Crystal  Symmetry  System  Functional  Remark  Result  experiment
GeO₄Ti  No. 4  (2,2) superlattice  DFT (r2SCAN)  doubtful  lattice constant a 5.585 Å; lattice constant c 7.416 Å  -
InSb₂Se  -  2D sheet, bilayer, 180° twist, Sb on top of Se  r²SCAN+D3(BJ)  -  lattice constant a 4.055 Å; mean distance to the nearest neighbour 2.777 Å; height between the outermost atoms 13.96 Å; spacing of the two layers' centres 8.707 Å  -
Ir₃Si₂  No. 164  -  DFT (r2SCAN)  -  lattice constant a 3.985 Å; lattice constant c 5.154 Å; density 14.82 g/cm³; mean distance to the nearest neighbour 2.415 Å; mean distance from Si to its 8 nearest neighbours 2.488 Å  Ir3Si2 (hexagonal, P63/mmc): density 15.22 g/cm³
ordered Cs₀.₅Na₀.₅ZnP  No. 99  -  hybrid DFT (HSE06)  -  lattice constant a 4.130 Å; lattice constant c 8.715 Å; density 3.894 g/cm³; mean distance to the nearest neighbour 2.742 Å; mean distance from P to its 4 nearest neighbours 2.516 Å  -
hexagonal close-packed ruthenium metal  -  -  DFT (r2SCAN)  -  lattice constant a 2.705 Å; lattice constant c 4.257 Å; density 12.44 g/cm³; mean distance to the nearest neighbour 2.640 Å; mean distance from Ru to its 12 nearest neighbours 2.673 Å  a = 2.71, c = 4.28 Å (hcp, 298 K), density 12.37 g/cm³ (close-packed hexagonal, 298 K)
Ba₂CuPtSb₂  No. 187  -  DFT (r2SCAN)  -  lattice constant a 4.570 Å; lattice constant c 9.836 Å; density 7.252 g/cm³; mean distance to the nearest neighbour 2.954 Å; mean distance from Sb to its 3 nearest neighbours 2.638 Å  -
AuIn4Sb  R-3m  -  DFT (r2SCAN)  -  lattice constant a 4.652 Å; lattice constant c 26.32 Å; density 7.860 g/cm³; mean distance to the nearest neighbour 2.891 Å; mean distance from In to its 3 nearest neighbours 2.931 Å  -
Bi₂O₈SbV  No. 13  (2,2) superlattice  hybrid DFT (HSE06)  doubtful: two programs disagree under PBEsol  lattice constant a 5.681 Å  -
indium(III) nitride  No. 136  -  hybrid DFT (HSE06)  -  lattice constant a 6.052 Å; lattice constant c 3.538 Å; density 6.603 g/cm³; mean distance to the nearest neighbour 2.128 Å; mean distance from In to its 4 nearest neighbours 2.159 Å  InN (hexagonal, P63mc): density 6.89 g/cm³
BaPt2BiSb  P21/m  -  DFT (r2SCAN)  -  lattice constant a 4.907 Å; lattice constant b 4.815 Å; lattice constant c 10.70 Å; density 11.28 g/cm³; mean distance to the nearest neighbour 2.828 Å; β of the conventional cell 91.59 °  -
AgCu2I4  P-42m  -  DFT (r2SCAN)  -  lattice constant a 5.988 Å; lattice constant c 6.354 Å; density 5.413 g/cm³; mean distance to the nearest neighbour 2.621 Å; mean distance from I to its 3 nearest neighbours 2.659 Å  -
CdTiGa2  P4/mmm  -  DFT (r2SCAN)  -  lattice constant a 4.115 Å; lattice constant c 3.943 Å; density 7.455 g/cm³; mean distance to the nearest neighbour 2.850 Å; mean distance from Ga to its 12 nearest neighbours 2.870 Å  -
alpha-tantalum hemicarbide  No. 164  -  DFT (r2SCAN)  -  lattice constant a 3.110 Å; lattice constant c 4.943 Å; density 15.00 g/cm³; mean distance to the nearest neighbour 2.190 Å; mean distance from Ta to its 3 nearest neighbours 2.190 Å  a = 3.1, c = 4.93 Å (hexagonal), density 14.8 g/cm³ (Mo2C type, pycnometer)
CsMnBr3  P63/mmc  -  hybrid DFT (HSE06)  not the ground state  lattice constant a 7.779 Å; lattice constant c 6.607 Å; density 4.102 g/cm³; mean distance to the nearest neighbour 2.938 Å; mean distance from Mn to its 6 nearest neighbours 2.700 Å  a = 7.609 Å (CsNiCl3 type), density 4.33 g/cm³ (CsNiCl3 type, X-ray density)
Ge₂LaPdSi  No. 107  -  DFT (r2SCAN)  -  lattice constant a 4.480 Å; lattice constant c 9.750 Å; density 7.104 g/cm³; mean distance to the nearest neighbour 2.609 Å; mean distance from Pd to its 5 nearest neighbours 2.490 Å  -
Ga₂LaPdSi  No. 44  -  DFT (r2SCAN)  -  lattice constant a 4.223 Å; lattice constant b 4.239 Å; lattice constant c 10.60 Å; density 7.225 g/cm³; mean distance to the nearest neighbour 2.645 Å; mean distance from Si to its 5 nearest neighbours 2.508 Å  -
scheelite-type zirconium orthosilicate  -  -  DFT (r2SCAN)  -  lattice constant a 4.742 Å; lattice constant c 10.53 Å; density 5.143 g/cm³; mean distance to the nearest neighbour 1.734 Å; mean distance from Zr to its 8 nearest neighbours 2.211 Å  a = 4.738, c = 10.506 Å, density 5.19 g/cm³ (scheelite type)
CeCuOS  No. 129  -  DFT (PBEsol)  -  lattice constant a 3.837 Å; lattice constant c 8.324 Å; density 6.822 g/cm³; mean distance to the nearest neighbour 2.339 Å; mean distance from Cu to its 4 nearest neighbours 2.375 Å  a = 3.923, c = 8.348 Å (diffraction)
AgAu  No. 166  -  DFT (r2SCAN)  -  lattice constant a 2.897 Å; lattice constant c 14.36 Å; density 14.55 g/cm³; mean distance to the nearest neighbour 2.897 Å; mean distance from Au to its 12 nearest neighbours 2.908 Å  -
ordered In₀.₂₅Ga₀.₇₅P₀.₅As₀.₅  No. 115  -  DFT (r2SCAN)  -  lattice constant a 3.996 Å; lattice constant c 11.40 Å; density 4.886 g/cm³; mean distance to the nearest neighbour 2.432 Å; mean distance from P to its 4 nearest neighbours 2.395 Å  -
silver aluminum disulfide  No. 156  -  hybrid DFT (HSE06)  -  lattice constant a 3.519 Å; lattice constant c 6.858 Å; density 4.492 g/cm³; mean distance to the nearest neighbour 2.413 Å; mean distance from Ag to its 4 nearest neighbours 2.645 Å  a = 3.5, c = 6.84 Å (diffraction); AgAlS2 (chalcopyrite, I-42d): density 3.94 g/cm³
B2 RuV  -  -  DFT (PBEsol)  -  lattice constant a 2.971 Å; density 9.627 g/cm³; mean distance to the nearest neighbour 2.573 Å; mean distance from Ru to its 8 nearest neighbours 2.573 Å  a = 2.99 Å (diffraction)
HfN₂Sc  No. 123  -  DFT (r2SCAN)  -  lattice constant a 3.184 Å; lattice constant c 4.497 Å; density 9.161 g/cm³; mean distance to the nearest neighbour 2.248 Å; mean distance from Hf to its 6 nearest neighbours 2.250 Å  -
CoIrSi  No. 129  -  DFT (r2SCAN)  doubtful: a missing or small moment may come from starting with too little spin, or none  lattice constant a 3.539 Å; lattice constant c 5.845 Å; density 12.67 g/cm³; mean distance to the nearest neighbour 2.310 Å; mean distance from Si to its 9 nearest neighbours 2.422 Å  -